DFT results

HSE06 hybrid DFT run on AgCu2SbS4 [I-42m] finished: calculated smallest direct gap = 0.72 eV
r²SCAN+DMFT at 600 K with U = 4.2 eV and a fixed double counting run on NbPd9V2 [No. 139], u: 4.2, double counting: fixed, bands: r2scan, kelvin: 600 finished: magnetic-ion share of the DMFT DOS at the gap edge where that share is smaller (0 if gapless or if a wide band sets the gap) = 0.00 %
r²SCAN+U run on GaInO6V2 [No. 73] finished: maximum magnetic moment on an individual atom = 1.54 Bohr magnetons, magnetisation μ0M = 0.00 T, energy of the lowest non-ferromagnetic order relative to the ferromagnetic state = -4 meV per magnetic atom
r2SCAN meta-GGA run on InIrO [No. 129] finished: ΔEf = -0.60 eV atom⁻¹
r2SCAN meta-GGA run on O4TcZr [No. 113] finished: maximum magnetic moment on an individual atom = 1.63 Bohr magnetons, magnetisation μ0M = 0.00 T, energy of the lowest non-ferromagnetic order relative to the ferromagnetic state = -113 meV per magnetic atom
r²SCAN+rVV10 run on NiSn2Te3 [No. 8] finished: ΔEf = -0.24 eV atom⁻¹
r²SCAN+U run on AuHfO5Ti [No. 1] finished: density ρ = 8.21 g/cm^3, formation energy ΔEcp relative to the most competing phases = 53 meV/atom
r²SCAN+rVV10 run on As3ScSe6 [No. 174] finished: calculated E_gap = 1.22 eV
r²SCAN+U+rVV10 run on CoSbF6 [P-1] finished: ΔEf = -2.31 eV atom⁻¹
r2SCAN meta-GGA run on ScTa3 [P63/mmc] finished: net magnetic moment μ = 0.00 μ_B/atom
DFT (PBEsol) run on ThC (thorium monocarbide) [No. 164] finished: volume = 18.3 Å³ per atom [measured: ThC (Fm-3m): volume = 24.46 Å³/atom (diffraction)]
r²SCAN+U run on CoRh3O6 [Pna21] finished: density ρ = 7.15 g/cm^3, formation energy ΔEcp relative to the most competing phases = 101 meV/atom